First-principles data

Formula & Symmetry & Functional & Remark & Calculated band gap [eV] & expt. \\
\hline
VMnCs2S4 & No. 70 & HSE06 & - & 1.92 & - \\
PaHTeBr & No. 160 & r2SCAN+rVV10 & - & 0.00 & - \\
SrBaH2Cl2 & No. 99 & HSE06 & - & 4.87 & - \\
Cu4Zr3Ge4 & No. 71 & HSE06 & - & 0.00 & - \\
C5H4BrClCuN & No. 14 & HSE06 & - & 2.75 & - \\
Hf2Co12B7 & P-6 & r2SCAN & - & 0.00 & - \\
SnGaInZn & No. 216 & r2SCAN & - & 0.00 & - \\
ReNa2O3 & No. 193 & HSE06 & - & 2.95 & - \\
lanthanum aluminate & No. 15 & HSE06 & - & 6.18 & LaAlO3 (R-3c): band gap 5.6 eV (single crystal, optical measurement) \\
InBr2F & No. 12 & HSE06 & - & 3.90 & - \\
MnBa2Si2O7Cl & No. 100 & r2SCAN+U & - & 2.65 & - \\
BeZnS2 & No. 115 & HSE06 & - & 4.11 & - \\
Sm3Ga5O12 & Ia-3d & HSE06 & 4f levels left out & 5.11 & - \\
Re2NaKO8 & No. 12 & HSE06 & - & 5.83 & - \\
NbMg14Sb & No. 38 & r2SCAN & - & 0.00 & - \\
Cs2K2Au2O & C2/m & r2SCAN & - & 1.05 & - \\
GeTa3S6 & P63/mcm & HSE06 & - & 0.00 & - \\
Sn6P2TeSe3 & No. 12 & HSE06 & - & 0.00 & - \\
Tc2PbO6 & No. 166 & r2SCAN & - & 0.00 & - \\
Sr3LiSbO6 & No. 167 & GW (G₀W₀@r2SCAN) & - & 5.86 & - \\
Sc3YO6 & No. 11 & GW (G₀W₀@r2SCAN) & - & 4.91 & - \\
RuKCs2O4 & No. 82 & HSE06 & - & 2.37 & - \\
MoTi4Te4 & No. 87 & r2SCAN & - & 0.00 & - \\
Cr2MnTl2Te6 & No. 12 & r2SCAN+rVV10 & - & 0.00 & - \\
WTiO4 & No. 65 & HSE06 & - & 0.31 & - \\
Sr3Li4Ge2N6 & No. 12 & GW (G₀W₀@r2SCAN) & - & 3.77 & - \\
YHoRb2Se4 & No. 10 & HSE06 & 4f levels left out & 2.74 & - \\
Na5SnP3 & P21/c & HSE06 & - & 1.74 & - \\
NiCoTiSi & No. 216 & r2SCAN & - & 0.00 & - \\
Ce2EuS2F4 & I4/mmm & HSE06 & - & 0.00 & - \\
GdCeO2I2 & No. 99 & HSE06 & - & 3.60 & - \\
Hf4CP2N & No. 164 & r2SCAN & - & 0.00 & - \\